r²SCAN+D3(BJ) run on ordered Bi2Te0.5S2.5 [Pmn21, No. 31] finished: cell volume per atom = 26.8 Å^3/atom
DFT (r2SCAN) run on BeCd2O3 [Cmc21] finished: cell volume per atom = 12.1 Å^3/atom
PET-OMat-S (machine-learned potential) run on ScFeRuCP [Cmc21] finished: cell volume per atom = 12.9 Å^3/atom
DFT (PBEsol) run on orthorhombic tungsten monoboride finished: cell volume per atom = 10.3 Å^3/atom [observed: WB (I41/amd): volume = 10.27 Å³/atom (diffraction)]
DFT (PBEsol) run on LaAlSiO5 [C2/c, No. 15] finished: cell volume per atom = 11.4 Å^3/atom
DFT (PBEsol) run on In8Ge2Sb4SeS [Amm2, No. 38] finished: cell volume per atom = 31.5 Å^3/atom
MACE-MPA-0 (machine-learned potential) run on Ag2Cu3Al2 [C2/m] finished: cell volume per atom = 14.4 Å^3/atom
PET-MAD-S 1.6 (machine-learned potential) run on Cd6SSe4Te [C2, No. 5] finished: cell volume per atom = 29.2 Å^3/atom